| Formula | Space group | System | measured | Functional | Remark | Result |
|---|---|---|---|---|---|---|
| MgSc$_2$Al(110) slab | Fm$\bar{3}$m, cubic | 4.9 Å slab | - | DFT (PBE) | doubtful: it includes the strain energy of another functional's geometry | surface energy per unit area 1.26 J/m2 |
| GeSiCSn(11$\bar{2}$0) slab | R3m, rhombohedral | 3.7 Å slab | - | DFT (PBE) | - | E$_{vac}$ − E$_{CBM}$ 4.21 eV |
| NaAgO(110) slab | F$\bar{4}$3m, cubic | 6.0 Å slab | - | r2SCAN meta-GGA | - | E$_{vac}$ − E$_{CBM}$ 3.31 eV |
| Ti$_2$MoAl(110) slab | Fm$\bar{3}$m, cubic | 8.9 Å slab | - | DFT (PBEsol) | - | surface energy per unit area 2.25 J/m2 |
| TaNbN2 | Imm2 | (100) surface, 5.8 Å film | - | DFT-LDA | - | average nearest-neighbor distance ⟨d$_{NN}$⟩ 2.086 angstrom; slab thickness between the outermost nuclei 4.211 angstrom; closest atom–atom distance 2.023 angstrom |
| Y$_2$ClF | - | two-dimensional crystal | - | DFT (PBEsol) | doubtful | N(E) within ~0.4 eV of E$_F$ 0.955 states/eV per atom |
| ordered Ga$_{0.5}$Al$_{0.5}$N | P3m1, trigonal | neutral $\mathrm{V_{Ga}}$, 36 atoms per supercell | - | DFT (PBE) | doubtful | net μ$_{spin}$ per cell 0.002 Bohr magnetons; largest atomic spin magnetic moment 0.000 Bohr magnetons |
| WO$_3$ | P4/mmm, tetragonal | neutral $\mathrm{W_{i}}$, biaxially strained by -0.5% in the (001) plane, supercell of 32 atoms, tungsten-rich | - | DFT (PBEsol) | doubtful | ΔE$_f$ 3.21 eV |
| orthorhombic TiNiSi(001) slab | Pnma, orthorhombic | 3.5 Å slab | - | DFT (PBEsol) | - | surface energy per unit area 2.60 J/m2 |
| ordered Zr$_{0.25}$Hf$_{0.25}$Ti$_{0.5}$O$_2$ | P2, monoclinic | - | - | HSE06 hybrid DFT | doubtful: it includes the strain energy of another functional's geometry | excess enthalpy over a mechanical mixture of C222 ZrTi$_3$O$_8$ and C222 ZrHf$_3$O$_8$ 8.374 meV atom⁻¹ |
| ordered Hf$_{0.5}$Zr$_{0.5}$Se$_2$ | P2/m, monoclinic | - | - | PET-OMat-S+D3(BJ) (machine-learned potential) | - | G$_H$ 28.85 GPa; modulus of elasticity (Hill average) 70.07 GPa; excess enthalpy over a mechanical mixture of P$\bar{3}$m1 HfSe$_2$ and P$\bar{3}$m1 ZrSe$_2$ 0.593 meV atom⁻¹; ν (Hill average) 0.214 |
| Sb$_3$N$_5$ | Cmcm, orthorhombic | - | - | DFT (PBE) | - | calculated minimum direct band gap 0.186 eV |
| Mo(110) slab | - | 4.5 Å slab | - | DFT (PBE) | - | N(E) within ~0.2 eV of E$_F$ 1.073 states/eV per atom |
| PbSe | Cmcm, orthorhombic | two-dimensional crystal, 4L | bulk PbSe (Fm-3m): band gap = 0.27 eV (approximate) | rev-vdW-DF2 | - | calculated bandgap energy 0.89 eV |
| In$_2$CO(11$\bar{2}$0) slab | R3m, rhombohedral | 5.5 Å slab | - | WC | doubtful | N(E) within ~0.2 eV of E$_F$ 0.280 states/eV per atom |
| W | Im-3m | (111) surface, 3.6 Å film | - | DFT (PBEsol) | - | average nearest-neighbor distance ⟨d$_{NN}$⟩ 2.490 angstrom; slab thickness between the outermost nuclei 2.322 angstrom; closest atom–atom distance 2.322 angstrom |
| LaYNb$_2$O$_8$ | C2, monoclinic | neutral $\mathrm{V_{O}}$ (site 2 of 4), 24-atom simulation cell, with respect to the elemental phases | - | RPBE | doubtful: it includes the strain energy of another functional's geometry | ΔE$_f$ 5.31 eV |
| HfWCo$_2$Si$_2$ | Pmc2$_1$, orthorhombic | - | - | PET-OMat-S (machine-learned potential) | - | atomic volume 13.4 Å³/atom |
| BeZnO2 | P3m1 | (11-20) surface, 4.5 Å film | - | DFT (PBE) | - | E$_{vac}$ − E$_{CBM}$ 3.55 eV |
| chalcopyrite CdSiAs$_2$ | I$\bar{4}$2d, tetragonal | $\mathrm{Zn_{Cd}}$, 1/8 substitution | - | r2SCAN meta-GGA | - | cell length a 5.882 angstrom; lattice constant c 10.94 angstrom; average bond length at the dopant site (4 nearest neighbors) 2.522 angstrom; change in cell volume per atom -1.278 % |
| FeCoSi$_4$(100) slab | C2/m, monoclinic | 12.3 Å slab | - | DFT (PBEsol) | doubtful | average nearest-neighbor distance ⟨d$_{NN}$⟩ 2.280 angstrom; slab thickness between the outermost nuclei 10.42 angstrom; closest atom–atom distance 2.256 angstrom |
| Heusler LuCu2In | Fm-3m | (110) surface, 7.0 Å film | - | PBE+D3(BJ) | - | N(E) within ~0.2 eV of E$_F$ 0.605 states/eV per atom |
| B3As2Sb | Imm2 | (100) surface, 5.2 Å film | - | DFT (PBE) | - | electron work function 5.22 eV |
| CaBi$_2$(001) slab | Cmcm, orthorhombic | 11.3 Å slab | - | DFT (PBEsol) | - | electron work function 3.83 eV |
| ordered In$_{0.5}$Ga$_{0.25}$Al$_{0.25}$As(010) slab | Cm, monoclinic | 6.3 Å slab | - | LAK | - | E$_{vac}$ − E$_{CBM}$ 4.50 eV |
| pyrite-type PdAs$_2$ | - | - | - | DFT (PBE) | - | N(E) within ~0.4 eV of E$_F$ 0.211 states/eV per atom |
| Sr$_3$Zn$_4$Sb$_4$ | C2/m, monoclinic | neutral $\mathrm{Sb_{Zn}}$, 33 atoms per supercell | - | DFT (PBEsol) | - | N(E) within ~0.4 eV of E$_F$ 0.333 states/eV per atom |
| HfGeTi$_2$O$_8$ | P3, trigonal | $\mathrm{N_{O}}$ (next to 1 Hf and 1 Ti), doped with 4.17% nitrogen | - | r2SCAN meta-GGA | - | calculated widest DOS gap near the Fermi level E$_F$ 2.680 eV |
| ZrPCl | P3m1, trigonal | two-dimensional crystal, 3L | - | WC | doubtful | E$_{vac}$ − E$_{CBM}$ 3.80 eV |
| ZnIn$_2$S$_4$ | I4$_1$/amd, tetragonal | - | ZnIn2S4 (hexagonal layered, P63mc): band gap = 2.29 eV (powder, UV-Vis diffuse reflectance) | PBE0@PBE | - | calculated widest DOS gap near the Fermi level E$_F$ 3.090 eV; calculated gap between the highest occupied and lowest unoccupied levels 3.090 eV |
| TaSiC$_2$(11$\bar{2}$0) slab | R3m, rhombohedral | 6.4 Å slab | - | DFT-LDA | - | E$_{vac}$ − E$_{CBM}$ 4.22 eV |
| MnNi2Cl6 | C2/m | - | - | rev-vdW-DF2 | doubtful | CBM effective mass 2.35 m₀ |